DFT results

Calculations on LaPt2Ga2 in P4/nmm with PBEsol (remark: without LO-TO splitting) yield a highest zone-center phonon of 231 cm-1.

Calculations on YCuSi in P4/nmm with TPSS yield a density of states within about 0.2 eV of the Fermi level of 0.370 states/eV per atom.

With vdW-DF3-opt2, we obtain for α-PbO in P4/nmm (+2% uniaxial strain along [100]) a calculated smallest direct gap of 2.253 eV. In the lab, unstrained PbO (P4/nmm) shows a smallest direct gap of 2.84 eV (300 K, optical absorption).

With r2SCAN, we obtain for Pt5Ga3 in Pbam a density of states within about 0.4 eV of the Fermi level of 0.279 states/eV per atom.

With r2SCAN-L, we obtain for Mg2ZnAl in Pm a density of states within about 0.4 eV of the Fermi level of 0.342 states/eV per atom.

Calculations on CoNi12Cu3 in P4/mmm with r2SCAN yield a bulk modulus of 209 GPa.

Calculations on C4Br6 in C2/m with HSE06+BSE yield a binding energy of the lowest direct exciton of 1.864 eV and an energy of the lowest bright exciton of 3.322 eV.

With r2SCAN, we obtain for LaNiAl in C2/m (sheared by +3.38% between the [010] and [100] axes) a mean distance to the nearest neighbour of 2.513 Å, a shortest distance from Ni to its first shell of neighbours of 2.443 Å and a longest distance from Ni to its first shell of neighbours of 2.803 Å.

Calculations on NiRu in Pm-3m with PBEsol yield a density of states within about 0.2 eV of the Fermi level of 1.155 states/eV per atom and a mean Fermi velocity of 4.197 10⁵ m/s.

With r2SCAN, we obtain for Ni5Co2Sn in I4/mmm a lattice constant a of 3.587 Å, a lattice constant c of 14.47 Å, a density of 9.456 g/cm³ and a mean distance to the nearest neighbour of 2.468 Å.

With HSE06+BSE, we obtain for MgAg2F8 in I422 (cell parameters taken from MgCu2F8) a binding energy of the lowest direct exciton of 2.652 eV.

With PET-OMat-S (machine-learned potential), we obtain for Ni6SiGe in P4/mmm (ε_[100] = +1%, uniaxial) an energy relative to the unstrained cell of 0.677 meV/atom and a uniaxial stress, positive in tension of 1.959 GPa.